When the V_N× defect (site 3 of 6) in monoclinic Al5 In1 N6 (Cm, monoclinic) (36-atom cell) is calculated with mBJ, the total magnetization of the cell is 1 μB and the maximum site-projected spin moment is 0.093 μB.
We ran revTPSS on FeNiO2 (P4/mmm) and found that its maximum site-projected spin moment is 3.752 μB.
When Ge substituting for P in Li2PNO2 (Cmc21) (1 in 6) is calculated with PBEsol, the total magnetization of the cell is 1 μB and the maximum site-projected spin moment is 0.201 μB.
We ran r²SCAN+D3(BJ) on the V_Ti× defect (3-fold site) in rhombohedral C5 Ti8 (R-3m, rhombohedral) (26-atom cell, Ti-rich) and found that its energy of formation is 4.91 eV.
We ran PBEsol on the Bi_Si defect (site 3 of 5) in monoclinic Si1 Sn1 (Cm, monoclinic) (1 in 15) and found that its DOS within ~0.4 eV of EF is 0.197 states/eV per atom.
When a sheet of PbBi2Te4 (R3m) (1 layer) is calculated with r2SCAN (remark: doubtful: it includes the strain energy of another functional's geometry), the formation energy from the elements is -0.29 eV/atom.
When a (0001) slab of hcp Cu (12.3 Å film) is calculated with PBE, the DOS within ~0.2 eV of EF is 0.343 states/eV per atom.
When a sheet of orthorhombic H1 O2 Sc1 (Cmc21, orthorhombic) (3 layers) is calculated with LAK, the computed VBM–CBM gap is 4.81 eV.
We ran PBEsol+D3(BJ) on a sheet of monoclinic S1 Se3 Sn2 (Pm, monoclinic) (1 layer) (remark: doubtful: it includes the strain energy of another functional's geometry) and found that its formation energy from the elements is -0.29 eV/atom.
When tetragonal C2 Hf3 N1 (I4/mmm, tetragonal) is calculated with optB88-vdW, the DOS within ~0.4 eV of EF is 0.195 states/eV per atom.
When a sheet of NiO8ICl (R3) (1 layer) is calculated with LDA (remark: doubtful), the average electron effective mass is 4.87 m0.
When monoclinic Ir1 Si4 Ti3 (Pm, monoclinic) is calculated with PBE (remark: doubtful: it includes the strain energy of another functional's geometry), the formation energy from the elements is -0.62 eV/atom.
When a (010) slab of monoclinic Ge1 N4 Sn2 (P21/m, monoclinic) (6.6 Å film) is calculated with PBEsol, the ionization potential is 5.87 eV.
When fcc Rh is calculated with PBEsol, the lattice parameter a is 3.783 Å. In the lab, it shows a = 3.8 Å (fcc).
We ran r²SCAN+D3(BJ)-ATM on the V_P× defect (site 2 of 3) in monoclinic As1 Ga2 P1 (Pm, monoclinic) (24-atom cell, from the pure elements) and found that its energy of formation is 3.64 eV.
When a (110) slab of Heusler Ni2MnSn (Fm-3m, cubic) (4.2 Å film) is calculated with CHGNet 0.3.0 (machine-learned potential), the E_surf is 0.75 J m-2.
We ran WC on orthorhombic B4 Cr1 (Immm, orthorhombic) and found that its DOS within ~0.2 eV of EF is 0.101 states/eV per atom.
We ran PBE+D3(BJ) on the (11-20) surface of CaHCl (P63/mmc) (5.8 Å film) (remark: doubtful: it includes the strain energy of another functional's geometry) and found that its E_surf is 0.75 J m-2.
We ran LDA on a sheet of 2H-WS2 (P63/mmc) (2 layers) and found that its conduction band minimum below the vacuum level is 4.20 eV. Experimentally, WS2 (R3m) has an electron affinity of 3.62 eV (film, 1 layer, inverse photoemission with UPS).
We ran PBE on a (110) slab of tetragonal Fe1 Pd1 V2 (P4/mmm, tetragonal) (3.8 Å film) (remark: doubtful) and found that its ⟨dNN⟩ is 2.366 Å, its vertical distance between the film's topmost and bottommost nuclei is 1.867 Å and its shortest interatomic distance is 2.264 Å.
We ran PBE+D3(BJ) on the Bi_Se defect (next to 3 Ta) in hexagonal Se4 Ta1 W1 (P-6m2, hexagonal) (6.25% Bi) and found that its DOS within ~0.4 eV of EF is 0.309 states/eV per atom.
When a (010) slab of monoclinic Ag2 Ni3 Sn2 (Cm, monoclinic) (4.0 Å film) is calculated with r2SCAN, the electron work function is 4.42 eV.
We ran PBE on trigonal Ba1 Cd2 P2 (P-3m1, trigonal) and found that its computed VBM–CBM gap is 0.75 eV. When it is measured, the band gap is 1.46 eV (powder, photoluminescence).
We ran PBE on a (110) slab of orthorhombic Au1 Co1 Cu1 Pt1 (Pmm2, orthorhombic) (8.9 Å film) and found that its total magnetic moment per atom is 0.58 μ_B/atom.
When a (001) slab of monoclinic Cu3 Ni2 (C2/m, monoclinic) (5.3 Å film) is calculated with PBEsol, the electron work function is 4.78 eV.
We ran r²SCAN+rVV10 on a sheet of α-V2O5 (1 layer) and found that its conduction band minimum below the vacuum level is 6.64 eV. When V2O5 (Pmmn) is measured, the electron affinity is 6.46 eV.
When the (11-20) surface of ScAuGe (P63mc) (6.5 Å film) is calculated with SevenNet-0 (machine-learned potential), the E_surf is 0.85 J m-2.
When monoclinic Ge1 Hf3 N8 Si2 (Pm, monoclinic) is calculated with PBEsol (remark: doubtful), the hole effective mass mh* harmonically averaged over directions is 1.410 m0.
When the N_Ge defect (next to 3 Ge and 1 Sn) in rhombohedral Ge5 Si1 Sn4 (R3m, rhombohedral) (20% N) is calculated with r2SCAN, the lattice parameter a is 4.237 Å, the lattice parameter c is 49.12 Å, the average of the 4 shortest interatomic distances from the doping site is 2.394 Å and the relative variation of the volume per atom is -6.959 %.
We ran PBE on a (001) slab of monoclinic Co1 Ir1 Si2 (P21, monoclinic) (9.2 Å film) and found that its electron work function is 4.65 eV.
When the Sb_Ge× defect in a sheet of Ge2 Sb2 Se5 (36-atom cell) is calculated with PBEsol, the electron work function is 4.32 eV.
We ran PBEsol on the V_Ru× defect in anduoite (RuAs2) (24-atom cell, Ru-rich) (remark: doubtful: it includes the strain energy of another functional's geometry) and found that its energy of formation is 2.79 eV.